First-principles data

compound  space group  method  result  lab value
Mg(H2PO4)2·2H2O  P21/c  HSE06 hybrid DFT  calculated minimum direct energy gap 7.70 eV; calculated band gap including spin-orbit coupling 7.66 eV  -
Ca<sub>2</sub>PdCu<sub>3</sub>Sb<sub>4</sub>  P-4m2, #115  r2SCAN meta-GGA  average QTAIM atomic volume of Ca 15.2 Å3; average QTAIM atomic volume of Pd 21.8 Å3; average QTAIM atomic volume of Cu 16.8 Å3; average QTAIM atomic volume of Sb 28.8 Å3  -
Mg<sub>2</sub>Ni<sub>2</sub>Zn  P4/mbm, #127  r2SCAN meta-GGA  width of the hyperbolic frequency range 0.00 eV; mean ε2 over 800–2500 nm (interband only, no Drude term) 21  -
EuCo2Al9  P6/mmm  r2SCAN meta-GGA  real part ε<sub>1</sub> of the complex permittivity for 633 nm light 6.0; Im(ε) at 633 nm 34  -
FeRuP<sub>4</sub>  P2/m, #10  r2SCAN meta-GGA  hole effective mass at 18° from the c* axis 0.59 mₑ; effective mass of holes at 18° to the a-axis 0.74 mₑ; hole mass along the b-axis 1.0 mₑ  -
MgAgGa2  P4/mmm  r2SCAN meta-GGA  bare Drude plasma energy 9.59 eV; minimum unscreened plasma energy over polarizations 8.58 eV; lowest plasmon energy 13.37 eV; Q<sub>LSP</sub> (−ε′/ε″) at 633 nm 0.97; total solar absorptance of an opaque surface 18 %; light transmittance τ<sub>v</sub> of a 10 nm layer 16 %  -
ZnMn2(PO4)2·H2O  P21/c  r²SCAN+U  atomic volume 10.8 A^3/atom  volume 10.78 Å³/atom (296 K, diffraction)
Mg<sub>5</sub>RhAu<sub>6</sub>  Immm, #71  r2SCAN meta-GGA  mean ε2 over 800–2500 nm (interband only, no Drude term) 48  -